How well do first-principles methods describe Na4Sn4(C2O4)3F6 (P-1)?

Volume
- calculated, r2SCAN: 13.81 Å³/atom
- measured: 14.02 Å³/atom (302 K, diffraction)
- measured: 13.95 Å³/atom (293 K, diffraction)